DFT results

InScSeTe2 in R-3m, no. 166 was studied in rVV10, where its average volume per atom equals 29.8 Å³/atom.

Within PET-MAD-S 1.6 (machine-learned potential), AlBNP in Pmm2, no. 25 (+1.2% uniaxial deformation along [001]) (remark: doubtful: it relaxed to a cell whose proportions differ from the given one's by over 8%) is found to have an average volume per atom of 11.3 Å³/atom.

Within PET-OMat-S (machine-learned potential), ZnInAsSe in R3m, no. 160 is found to have an average volume per atom of 26.9 Å³/atom.

In experiments on Co2C (Pnnm), the volume is 9.38 Å³/atom (diffraction). Co2C in Pnnm, no. 58 was studied in MACE-MPA-0 (machine-learned potential), where its average volume per atom equals 9.2 Å³/atom.

Within r2SCAN meta-GGA, Be2SSe in P-4m2, no. 115 (at 3 GPa) is found to have an average volume per atom of 15.3 Å³/atom.

Within optPBE-vdW, ZnCd2C3N6 in C2/m is found to have an average volume per atom of 12.8 Å³/atom.

chalcopyrite ZnSiAs2 in I-42d, no. 122 (at 1.5 GPa) was studied in PET-MAD-S 1.6 (machine-learned potential), where its average volume per atom equals 21.1 Å³/atom.

Within r²SCAN+rVV10, Fr2MoCuI6 in Fm-3m, no. 225 (at 1 GPa) (remark: not the ground state) is found to have an average volume per atom of 36.0 Å³/atom.

CuSn2 in C2/m, no. 12 was studied in HSE06 hybrid DFT, where its average volume per atom equals 21.1 Å³/atom.

AlInSi2S6 in Cm was studied in rVV10, where its average volume per atom equals 21.6 Å³/atom.

Within GGA-PBEsol, SrPbAlNbO6 in F-43m is found to have an average volume per atom of 11.9 Å³/atom.

Ba2SrAu in P4/mmm was studied in AM05, where its average volume per atom equals 43.1 Å³/atom.